First-principles data

Sr2TaNO3 [Immm], -1.5% biaxial strain in the (001) plane / DFT-HSE06 / first-shell N bond distance (max.) 1.996 Å / εzz (z normal to the (001) plane) 0.944 %
CoAg [P21/m] / DFT-r2SCAN (remark: without LO-TO splitting) / highest Γ-point phonon frequency 246 1/cm
Ru₂CoPt₄Ti [P4/mmm] / PET-OMat-S (machine-learned potential) (remark: not the ground state) / shear modulus (VRH average) 126.8 GPa / Hill Young's modulus EH 321.4 GPa / c11 347.1 GPa / c12 194.3 GPa / c13 159.4 GPa / c33 356.7 GPa
W₃Cu₂Al₄ [C2/m] / DFT-PBEsol / density of electronic states g(E) within roughly 0.2 eV on either side of the Fermi level 0.610 states/eV per atom
Ba₂CuFeO₃S [P4/nmm], biaxially strained by -1.2% in the (100) plane / PBEsol+DMFT / calculated electronic band gap 2.3 eV
ScMnGe [P4/nmm] / DFT-r2SCAN / formation energy from the elements -0.7 eV/atom
Ta5W4 [P-3m1], on the lattice of Cr5W4 / DFT-r2SCAN / calculated electronic band gap 0.0 eV
MgCdTe₂ [P-3m1] / DFT (LDA) / calculated electronic band gap 0.0 eV
HfW₄Se₁₀ [P-3m1] / DFT (LDA) (remark: doubtful: it includes the strain energy of another functional's geometry) / formation energy from the elements -0.5 eV/atom
LaAuGa₂Al₄ [P4/mmm] / DFT-r2SCAN / volume 20 Å³ per atom
TaMo3Se8 [P-6m2], +0.8% biaxial strain in the (0001) plane / DFT (LDA) / density of electronic states g(E) within roughly 0.4 eV on either side of the Fermi level 0.199 states/eV per atom
Sc2FeAlC [P4/mmm], at 3 GPa / DFT (LDA) / calculated electronic band gap 0.0 eV
La₂PdPtGa₂N₂ [P2₁/m] / DFT-r2SCAN / volume 18 Å³ per atom
Nb4MnCrB4 [P4/m] / DFT-PBEsol / c33 491.7 GPa / c44 229.6 GPa / Poisson's ratio (Voigt–Reuss–Hill average) 0.215 / longitudinal sound speed in the polycrystalline material 8.351 km/s / shear sound speed (polycrystalline) 5.032 km/s / Debye temperature from elastic constants 742.5 K
YAlTa₂O₈ [P2] / RPA@r2SCAN / formation energy from the elements -3.3 eV/atom
Au₂SnP₂ [P-3m1] / DFT-HSE06 / density of electronic states g(E) within roughly 0.2 eV on either side of the Fermi level 0.325 states/eV per atom
NbVCl6 [Fm-3m] / MS0 / calculated electronic band gap 0.0 eV
Ti4AlC2O [P-6m2] / DFT-r2SCAN / compression modulus 182 GPa
Sr2BiTaO6 [Amm2], on the lattice of Ba2BiTaO6 / DFT-r2SCAN (remark: doubtful) / reciprocal of the direction-averaged inverse hole effective mass 0.727 m₀
In2ZrCl6 [P-31m] / TASK (remark: doubtful) / average electron effective mass 2.30 m₀
Ta5Se4 [I4/m] / DFT-r2SCAN / density of electronic states g(E) within roughly 0.2 eV on either side of the Fermi level 0.472 states/eV per atom
PbSi₄O₉ [C2] / DFT-HSE06 / compression modulus 146 GPa
rock-salt RbF [Fm-3m], -1% uniaxial strain along [001] / vdW-DF-C09 / volume 22 Å³ per atom [lab value: unstrained RbF (Fm-3m): volume = 22.43 Å³/atom (diffraction)]
InB3P3As [Cm] / DFT-HSE06 / calculated lowest direct band-gap energy E_dir 0.885 eV